First-principles data

[LDA] AuNaS2 [Cmcm] (remark: doubtful: it includes the strain energy of another functional's geometry): formation energy = -0.48 eV atom⁻¹
[rev-vdW-DF2] S6SnTiZr [R-3], R-3 ordered phase, 0% dissimilar pairs: formation energy = -1.17 eV atom⁻¹
[r2SCAN] ordered HfIn0.8Al0.2 [P4/mmm]: formation energy = -0.28 eV atom⁻¹
[HSE06] Al3Au5 [Cmmm] (remark: doubtful: it includes the strain energy of another functional's geometry): formation energy = -0.27 eV atom⁻¹
[HSE06] Pb2SiC [R3m]: formation energy = 0.70 eV atom⁻¹
[r2SCAN] Nb2O9Pb3Sn [P-3m1]: formation energy = -1.94 eV atom⁻¹
[PBEsol] Al5Fe6Ga [Cmmm], ferromagnetic order: formation energy = -0.33 eV atom⁻¹
[optB86b-vdW] scandium antimonide (ScSb) [P4/mmm]: formation energy = -0.65 eV atom⁻¹; vs experiment: ScSb (Fm-3m): formation enthalpy = -224 kJ/mol (298 K, direct synthesis calorimetry)
[LAK] Au2PbSe4Si [I222]: formation energy = -0.42 eV atom⁻¹
[r2SCAN] ordered Zn0.75Cd0.25SnAs1.5Sb0.5 [P1]: formation energy = -0.19 eV atom⁻¹
[PET-OMat-S (machine-learned potential)] HfTa4W5 [P4/mmm]: formation energy = -0.04 eV atom⁻¹
[HSE06] CdNi2 [Pnma] (remark: doubtful: the cell isn't fully relaxed): formation energy = 0.04 eV atom⁻¹
[r2SCAN] Y3Ni2ZnAl3 [P-62m]: formation energy = -0.55 eV atom⁻¹
[MS2] ScFeBC [P4/nmm] (remark: doubtful: it includes the strain energy of another functional's geometry): formation energy = -0.43 eV atom⁻¹
[r2SCAN+SOC] La2W [I4/mmm] (remark: doubtful: it includes the strain energy of another functional's geometry): formation energy = 0.64 eV atom⁻¹
[TM] C16H11ClO [P1] (remark: doubtful: it includes the strain energy of another functional's geometry): formation energy = -0.09 eV atom⁻¹